{"formula": "antifluorite Li2O", "case": "(111) surface", "xc": "band alignment in G0W0 (on r²SCAN's bands)", "G0W0 ionization potential of the most stable surface [eV]": 6.02, "electron affinity χ of the lowest-energy surface from G_0W_0 [eV]": -2.17}
{"formula": "ZrTiMo", "sg": "#74", "case": "(011) surface", "xc": "the study of adsorption in BEEF-vdW (on RPBE's structures)", "σ_BEEF-vdW(ΔE_ads(H)) [eV]": 0.08}
{"formula": "FePd6Bi", "sg": "#225", "case": "(100) surface", "xc": "DFT-r2SCAN", "specific surface energy [J m⁻²]": 1.42}
{"formula": "Fe7Ga6", "sg": "#166", "xc": "DFT-r2SCAN", "volume per atom [A^3/atom]": 13.4}
{"formula": "Al(SO4)(OH)", "sg": "#15", "xc": "DD-r²SCANH", "calculated band gap Eg [eV]": 10.75}
{"formula": "Al4SbAs3", "sg": "#215", "case": "tin substitutional on aluminum", "xc": "a hydrogen-like model (on r²SCAN+rVV10's band mass)", "remark": "a hydrogen-like estimate", "donor ionisation energy EC − ED calculated with HSE06 [eV]": 0.03, "deepest defect transition level measured from the nearer of the VBM and CBM (HSE06) [eV]": 0.03}
{"formula": "Ag2HgSiSe4", "sg": "#121", "case": "hydrogen interstitial", "xc": "the study of a defect (r²SCAN+rVV10, against HSE06's band edges)", "mid-gap defect formation energy in the most favourable chemical-potential limit [eV]": 1.10}
{"formula": "SnO2", "sg": "#164", "xc": "DFT-r2SCAN", "volume per atom [A^3/atom]": 14.0, "lab value": "SnO2 (P42/mnm): volume = 11.97 Å³/atom (diffraction)"}
{"formula": "CdAlSbS", "sg": "#33", "xc": "DFT-r2SCAN", "crystal density [g/cm^3]": 4.52, "decomposition energy (negative if stable) [meV/atom]": 33, "atomization energy per atom [eV atom⁻¹]": 3.11}
{"formula": "In5As3Se3", "sg": "#157", "xc": "DFT-r2SCAN", "shear modulus [GPa]": 20, "modulus of elasticity [GPa]": 49}
{"formula": "Ti3NbSn2C2", "sg": "#156", "case": "(0001) surface", "xc": "r²SCAN+rVV10", "specific surface energy [J m⁻²]": 2.10}
{"formula": "Ca2ScPt7As3", "sg": "I-4m2", "xc": "DFT-r2SCAN", "calculated band gap Eg [eV]": 0.00}
{"formula": "CaLa2Rh4Ge3", "sg": "#115", "xc": "DFT-r2SCAN", "crystal density [g/cm^3]": 8.01, "decomposition energy (negative if stable) [meV/atom]": 58, "atomization energy per atom [eV atom⁻¹]": 5.20, "N(EF) [per eV per atom]": 0.58}
{"formula": "AgIn3P2Te2", "sg": "Cm", "xc": "DFT-r2SCAN", "heat of formation [eV atom⁻¹]": -0.33}
{"formula": "Sr2MgN2", "sg": "I4/mmm", "xc": "DFT-r2SCAN", "total magnetic moment per atom [μB/atom]": 0.00}
{"formula": "TlEr3Te2", "sg": "#12", "xc": "r²SCAN+rVV10", "remark": "4f moments left out", "total magnetic moment per atom [μB/atom]": 0.00}
{"formula": "WAl2", "sg": "#181", "xc": "DFT-r2SCAN", "total magnetic moment per atom [μB/atom]": 0.00}
{"formula": "Ga3BN4", "sg": "#8", "case": "(31-3) surface", "xc": "r²SCAN+rVV10", "specific surface energy [J m⁻²]": 1.63}
{"formula": "Ag8Ir(BC4N4)7(CN)4", "sg": "P1", "xc": "DFT-HSE06", "calculated band gap Eg [eV]": 4.61}
{"formula": "NiSb3", "sg": "#204", "case": "(100) surface", "xc": "the study of adsorption in HSE06 (starting from r²SCAN's structures)", "E_ads of OH (HSE06) [eV]": 0.16, "adsorption energy E_ads of Cl at the HSE06 level [eV]": -0.53, "atomic chlorine adsorption energy minus OH adsorption energy with the HSE06 hybrid functional [eV]": -0.681}
{"formula": "Ga4Se3S", "sg": "P-6m2", "xc": "HSE06+D3", "heat of formation [eV atom⁻¹]": -0.69}
{"formula": "LaGa2Al2", "sg": "#139", "xc": "DFT-r2SCAN", "mean E_vac for a set of vacancies [eV]": 0.91}
{"formula": "Ca6Al7O16", "sg": "#220", "xc": "DFT-r2SCAN", "crystal density [g/cm^3]": 2.64, "decomposition energy (negative if stable) [meV/atom]": 0, "atomization energy per atom [eV atom⁻¹]": 6.14, "N(EF) [per eV per atom]": 0.07}
{"formula": "CaV4O10", "sg": "#25", "xc": "r²SCAN+U", "total magnetic moment per atom [μB/atom]": 0.00}